Calculated properties

We ran PET-OMat-S (machine-learned potential) on ZrGeSi<sub>4</sub>N<sub>8</sub> [I-4] and found that its shear modulus (Hill average) is 78.04 GPa, its Young's modulus (Hill average) is 207.8 GPa, its elastic constant C11 is 274.7 GPa, its elastic constant C12 is 215.9 GPa, its elastic constant C13 is 164.6 GPa and its elastic constant C33 is 234.0 GPa.

We ran PET-MAD-S 1.6 (machine-learned potential) on GeHf<sub>5</sub>N<sub>8</sub> [Pm] and found that its shear modulus (Hill average) is 40.82 GPa, its Young's modulus (Hill average) is 109.6 GPa, its Poisson's ratio (Hill average) is 0.343, its longitudinal speed of sound in a polycrystal is 4.510 km/s, its transverse speed of sound in a polycrystal is 2.205 km/s and its elastic Debye temperature is 297.6 K.

We ran DFT-LDA on BaCl<sub>2</sub> [P-62m] and found that its shear modulus (Hill average) is 17.93 GPa, its Young's modulus (Hill average) is 47.52 GPa, its elastic constant C11 is 70.22 GPa, its elastic constant C12 is 37.06 GPa and its elastic constant C13 is 32.84 GPa.

When TaMoN2 [P-3m1] is calculated with MACE-MPA-0 (machine-learned potential), the shear modulus (Hill average) is 160.9 GPa, the Young's modulus (Hill average) is 422.6 GPa, the elastic constant C11 is 587.2 GPa, the elastic constant C12 is 272.1 GPa, the elastic constant C13 is 244.7 GPa and the elastic constant C33 is 710.9 GPa.

When HfVO4 [Pc] is calculated with MACE-MPA-0 (machine-learned potential), the shear modulus (Hill average) is 66.18 GPa, the Young's modulus (Hill average) is 178.0 GPa, the Poisson's ratio (Hill average) is 0.345, the longitudinal speed of sound in a polycrystal is 6.152 km/s, the transverse speed of sound in a polycrystal is 2.993 km/s and the elastic Debye temperature is 450.3 K.

We ran PW91 on In<sub>3</sub>Li [Pm-3m] (cell parameters taken from YIn<sub>3</sub>) and found that its shear modulus (Hill average) is 7.09 GPa, its Young's modulus (Hill average) is 19.45 GPa, its elastic constant C11 is 36.62 GPa, its elastic constant C12 is 19.59 GPa, its elastic constant C44 is 6.27 GPa and its Poisson's ratio (Hill average) is 0.372.

When Ni<sub>3</sub>Co<sub>3</sub>FeMn [P-4m2] is calculated with SevenNet-l3i5 (machine-learned potential), the shear modulus (Hill average) is 87.00 GPa, the Young's modulus (Hill average) is 227.4 GPa, the elastic constant C11 is 259.4 GPa, the elastic constant C12 is 172.4 GPa, the elastic constant C13 is 164.1 GPa and the elastic constant C33 is 245.9 GPa.

We ran PET-OMAD-S (machine-learned potential) on α-GeTe and found that its shear modulus (Hill average) is 27.26 GPa, its Young's modulus (Hill average) is 66.71 GPa, its elastic constant C11 is 88.04 GPa, its elastic constant C12 is 20.23 GPa, its elastic constant C13 is 27.88 GPa and its elastic constant C33 is 46.52 GPa. Experiment gives it a shear modulus of 20 GPa (resonant ultrasound spectroscopy at room temperature) and a Young's modulus of 58.5 GPa (rhombohedral, ceramic, 300 K, derived from ultrasonic sound velocities).